Simulation summary

Q: What does DFT-PBEsol give for In2SbAs (P-4m2)?
A: The density is 5.639 g/cm³, the mean distance to the nearest neighbour is 2.703 Å, the lattice constant a is 4.462 Å, the lattice constant c is 6.304 Å and the shortest distance from In to another atom is 2.672 Å.

Q: What does RPBE give for Ti3Pb (P63/mmc)?
A: The volume is 19.3 Å³/atom.

Q: What does TASK give for M'-YTaO4?
A: The theoretical smallest direct gap is 5.427 eV.
In experiments on YTaO4 (C2/c), the band gap is 5.0 eV (transmittance).

Q: What does DFT-PBEsol give for ordered HgSe0.5Te0.5 (P3m1, #156)?
A: The formation energy is -0.14 eV/atom.

Task: estimate the DFT-r2SCAN result for wurtzite GaAs.
Answer: shear modulus (Hill average) 47.16 GPa, Young's modulus (Hill average) 116.2 GPa and energy relative to the zinc blende structure 12.51 meV/atom
In experiments on GaAs (F-43m), the shear modulus is 46.6 GPa and the Young's modulus is 124 GPa.

Task: estimate the SCAN result for FeSe (P6_3/mmc, #194).
Answer: net magnetic moment 1.25 μB/atom

Q: What does DFT-r2SCAN give for Hg6SSe5 (P3m1, #156)?
A: The formation energy is -0.24 eV/atom.

Task: estimate the DFT-PBEsol result for a freestanding sheet of ordered Sn0.75Ge0.25S2 (+3% uniaxial strain along a shortest lattice vector).
Answer: ionization energy 6.70 eV

Task: estimate the PET-OMAD-S (machine-learned potential) result for AlGa3Bi4 (P-43m).
Answer: bulk modulus 40 GPa

Q: What does DFT-PBEsol give for ordered KMg0.5Zn0.5H3 (Fm-3m, #225)?
A: The volume is 11.7 Å³/atom.

Q: What does PW91 give for ordered AlP0.5As0.5 (P-4m2, #115) (on the lattice of Ga2PAs)?
A: The theoretical band gap is 1.18 eV.

Q: What does PBE+D3 give for ordered Ga0.5Al0.5P (P3m1, #156)?
A: The hole mass (harmonic mean over directions) is 0.316 m_e.

Task: estimate the MACE-MPA-0 (machine-learned potential) result for HfV2O6 (P-3m1, #164).
Answer: volume 9.9 Å³/atom

Task: estimate the PBE+U result for Zn2InFeO5 (P6_3/mmc, #194).
Answer: net magnetic moment 0.56 μB/atom

Q: What does PET-OMAD-S (machine-learned potential) give for ordered LuTa0.5Nb0.5O4 (Immm, #71)?
A: The volume is 12.9 Å³/atom.

Task: estimate the PET-MAD-S 1.6+D3(BJ) (machine-learned potential) result for MgZnPF (P-6m2).
Answer: formation energy -1.50 eV/atom

Q: What does DFT-PBEsol give for elpasolite (K2NaAlF6) (+3% biaxial strain in the (110) plane)?
A: The energy relative to the unstrained cell is 5.556 meV/atom and the mean in-plane stress, positive in tension is 2.494 GPa.

Task: estimate the GW (G₀W₀@PBE) result for InGaN2 (P-4m2) (-1% biaxial strain in the (001) plane).
Answer: theoretical smallest direct gap 0.713 eV
Experimentally, In0.5Ga0.5N (alloy, wurtzite, P63mc) has a band gap of 1.75 eV (film, 295 K, optical absorption).

Task: estimate the PBE+D3(BJ) result for TlGaSeTe (P-6m2, #187).
Answer: lowest optical phonon at the zone centre (negative if imaginary) 16.17 cm⁻¹

Task: estimate the PBE+D3(BJ) result for NbSe2 (P6_3/mmc, #194) (at 1 GPa).
Answer: volume 20.2 Å³/atom
As measured, NbSe2 (P63/mmc) at ambient pressure has a volume of 21.44 Å³/atom (diffraction).

Task: estimate the DFT-PBEsol result for Co3Pd2 (I4/mmm, #139) (spins alternating (110) planes).
Answer: theoretical band gap 0.00 eV

Task: estimate the PBE0@PBE result for MgO (at 6 GPa).
Answer: theoretical band gap 7.68 eV
As measured, MgO (rock salt, Fm-3m) at ambient pressure has a band gap of 7.7 eV.

Task: estimate the MS2 result for Ti4PtSi3 (Pm, #6) (remark: doubtful: it includes the strain energy of another functional's geometry).
Answer: formation energy -0.67 eV/atom

Q: What does DFT-PBE give for TaWTiN3 (Cm) (+0.5% uniaxial strain along [010])?
A: The volume is 10.3 Å³/atom.